Simulation summary

formula  space group  system  theory  remark  result  experimental value
K2NiF4-type Sr2RuO4  -  (001) in-plane biaxial strain of -1.6%  PBE  -  volume per atom 13.6 Å³/atom  unstrained Sr2RuO4 (I4/mmm): volume = 13.63 Å³/atom (295 K, diffraction)
Co4SnP  P-6m2  -  SevenNet-0 (machine-learned potential)  -  second-order elastic constant C11 115.5 GPa; second-order elastic constant C12 392.9 GPa; second-order elastic constant C13 119.6 GPa; second-order elastic constant C33 320.5 GPa; second-order elastic constant C44 -19.15 GPa  -
ordered HgS0.5Te0.5  P4/nmm  at 3 gigapascals  r2SCAN  -  length of lattice vector a 4.101 Å; cell parameter along the c axis 11.46 Å; D_calc 9.661 g/cm^3; mean nearest-neighbour (NN) spacing 2.686 Å; average of the 6 shortest interatomic distances from the Hg site 2.889 Å  -
TiF2Br2  Cmmm  -  PBE+D3(BJ)  -  length of lattice vector a 3.911 Å; lattice parameter b 16.06 Å; cell parameter along the c axis 3.907 Å; D_calc 3.324 g/cm^3; mean nearest-neighbour (NN) spacing 2.134 Å  -
ZrHfCN  Cm  (010) in-plane biaxial strain of +1%  PBE  -  N(E) within ~0.2 eV of EF 0.247 states/eV per atom; E(ε) − E(0) 3.951 meV atom⁻¹; average in-plane stress (tensile positive) 5.198 GPa  -
ZrSiTe  P4/nmm  (100) in-plane biaxial strain of +0.5%  PET-OMat-S+D3(BJ) (machine-learned potential)  -  E(ε) − E(0) 0.598 meV atom⁻¹; average in-plane stress (tensile positive) 0.928 GPa  -
SnTiC2  R-3m  (0001) in-plane biaxial strain of -3.6%  PBEsol  -  out-of-plane strain normal to (0001) 2.318 %  -
InGa3Al2N6  Cm  -2% uniaxial strain along [100]  PBEsol  -  length of lattice vector a 11.64 Å; lattice parameter b 3.220 Å; cell parameter along the c axis 7.684 Å; D_calc 5.517 g/cm^3; mean nearest-neighbour (NN) spacing 1.922 Å; minimum first-shell distance around In 2.075 Å  -
ordered Cd0.5Zn0.5Se  P6_3mc  under biaxial strain of +3% in the (0001) plane, other dimensions fixed  PET-OMat-S (machine-learned potential)  without LO-TO splitting  highest Γ-point phonon frequency 208 cm⁻¹  -
Y2Ti2O5S2  I4/mmm  at 8 gigapascals  PBEsol  -  calculated electronic band gap 0.66 eV  Y2Ti2O5S2 (Ruddlesden-Popper type layered perovskite, tetragonal, I4/mmm) at ambient pressure: band gap = 1.9 eV (powder, UV-vis diffuse reflectance spectroscopy)
antifluorite Li2Se  -  -  PBE  -  harmonic mean of the directional hole effective masses 0.585 m₀  -
Sc2CuS4  I4/mmm  -  PBEsol  -  D_calc 3.689 g/cm^3; mean nearest-neighbour (NN) spacing 2.316 Å; length of lattice vector a 4.315 Å; cell parameter along the c axis 13.62 Å; average of the 9 shortest interatomic distances from the Sc site 2.918 Å  -
ordered Ga0.5Al0.5P0.5Sb0.5  P222_1  -  r2SCAN  -  relative energy E_rel (reference: Pmm2 ordering) -0.223 meV atom⁻¹  -
MgCdZn2Te4  Cm  +0.75% biaxial strain in the (001) plane  PBE0@PBE  -  calculated smallest direct gap 2.551 eV  -
Mn4SiO7  P6_3  -  PBE+U  -  volume per atom 11.8 Å³/atom  -
Li2O  Pn-3m  -  optB88-vdW  -  calculated smallest direct gap 3.154 eV  -
Co2Ni3Si10  I4/mmm  (001) in-plane biaxial strain of -3%  PBEsol  -  N(E) within ~0.4 eV of EF 0.205 states/eV per atom; E(ε) − E(0) 17.04 meV atom⁻¹; average in-plane stress (tensile positive) -7.342 GPa  -
Ti3VNi2  Fd-3m  -  PBE  -  maximum atom-resolved spin moment 0.000 Bohr magnetons  -
HfTa2C2Si  P-3m1  at 10 gigapascals  LAK  -  N(E) within ~0.2 eV of EF 0.514 states/eV per atom  -
ordered Sn0.5Ge0.25Si0.25  R3m  at 1.5 gigapascals  GFN1-xTB (tight binding)  -  frequency of the lowest Γ-point optical mode (negative values denote imaginary frequencies) 31.84 cm⁻¹  -
Hf2Ti2AlN3  P-3m1  under biaxial strain of +1.5% in the (0001) plane, other dimensions fixed  PBEsol  -  mean nearest-neighbour (NN) spacing 2.258 Å; minimum first-shell distance around N 2.099 Å; distance from nitrogen to the furthest atom in its first coordination sphere 2.262 Å  -
ordered ScGa0.5Al0.5O3  Cm  -1.5% axial strain in the [100] direction  PBEsol  -  electron band mass 0.57 m₀  -
Sc2Ge2Te5  P-3m1  P-3m1 atomic arrangement with 43% mixed pairs  LDA  -  volume per atom 27.2 Å³/atom  -
GaAlAsSb  P3m1  -1.5% biaxial strain in the (0001) plane, other dimensions held  PBE  -  frequency of the lowest Γ-point optical mode (negative values denote imaginary frequencies) 45.94 cm⁻¹  -